First-principles data

HSE06@PBE predicts that WSSe [Cm] has a calculated energy gap of 1.34 eV. In experiments on WSSe (P3m1), the optical gap is 1.89 eV (film, 1 layer, 4 K, reflectance contrast and photoluminescence).
AM05 gives FeCo₃ [C2/c] a calculated energy gap of 0.00 eV.
DFT-LDA predicts that Cu₃TaSe₄ [P4̄3m] has a calculated energy gap of 1.56 eV. In experiments on Cu3TaSe4 (P-43m), the band gap is 2.36 eV (powder, optical measurement).
DFT (r2SCAN) gives TaMoCo₂(110) surface [Pmmm] (8.6 Å film) a calculated energy gap of 0.00 eV.
hybrid DFT (HSE06) gives a 2D form of pyrochroite H₂MnO₂ (3 layers) (remark: not the ground state) a calculated energy gap of 2.04 eV.
DFT (r2SCAN) predicts that PNbS₄(100) surface [I4̄] (14.1 Å film) (remark: doubtful: the cells may differ in a second way, such as a distortion that only some of them made, so their differences needn't come from the stated change) has a calculated energy gap of 0.00 eV.
PBE+D4 predicts that gamma-GaSe [R3m] has a calculated energy gap of 0.74 eV. Experimentally, it has a band gap of 2.1 eV (Photoluminescence).
DFT (PBEsol) gives TiW₆ [Fmmm] a calculated energy gap of 0.00 eV.
DFT (PBE) gives Cu₂TlTe₂(100) surface [I4/mmm] (7.8 Å film) a calculated energy gap of 0.00 eV.
DFT-LDA gives the (100) surface of anhydrite (CaSO₄) [Cmcm] (7.0 Å film) a calculated energy gap of 5.73 eV.
PBE+D3(BJ) predicts that a 2D form of SnSb₂Se₂Te₂ [R3m] (1 layer) has a calculated energy gap of 0.44 eV.
HSE06@PBE gives ilmenite CdSnO₃ a calculated energy gap of 2.70 eV. In experiments on it, the band gap is 3.07 eV (ilmenite).
hybrid DFT (HSE06) gives a 2D form of Hf₂ZrTiS₈ [P2/m] (1 layer) a calculated energy gap of 1.58 eV.
HSE06@PBE predicts that a sheet of 1T-SnSe2 [P-3m1] (5 layers) has a calculated energy gap of 1.10 eV. As measured, bulk SnSe2 (P-3m1) has a band gap of 1.05 eV (approximate value).
HSEsol predicts that LiCrPBr(112̄0) surface [P3m1] (7.0 Å film) has a calculated energy gap of 0.89 eV.
WC gives InMo [Pm-3m] a calculated energy gap of 0.00 eV.
hybrid DFT (HSE06) gives In₄Te₂SeS [Cm] a calculated energy gap of 0.74 eV.
DFT (PBEsol) predicts that a 2D form of SnGe₃S₄ has a calculated energy gap of 1.40 eV.
DFT (r2SCAN) gives trigonal SrGe₂ a calculated energy gap of 0.00 eV.
HSEsol predicts that the (111) surface of Cu2O [Pn-3m] (4.9 Å film) has a calculated energy gap of 2.04 eV. In experiments on bulk Cu2O (Pn-3m), the band gap is 2.2 eV (direct).
DFT (PBEsol) gives rocksalt InTe(110) surface (4.4 Å film) a calculated energy gap of 0.00 eV. Experiment gives bulk InTe (tetragonal TlSe-type, I4/mcm) a band gap of 0.4 eV (77 K, scanning tunnelling spectroscopy).
hybrid DFT (HSE06) gives β-Ge₃N₄(0001) surface [P6₃/m] (4.7 Å film) a calculated energy gap of 1.31 eV.
r2SCAN+rVV10 predicts that a sheet of alpha-AgF2 [Pbca] (1 layer) has a calculated energy gap of 0.00 eV. In the lab, bulk AgF2 (alpha-AgF2, Pbca) shows a band gap of 2.2 eV (ceramic, spectroscopic ellipsometry).
DFT-LDA gives TiCoSi₄(010) surface [Amm2] (5.2 Å film) a calculated energy gap of 0.00 eV.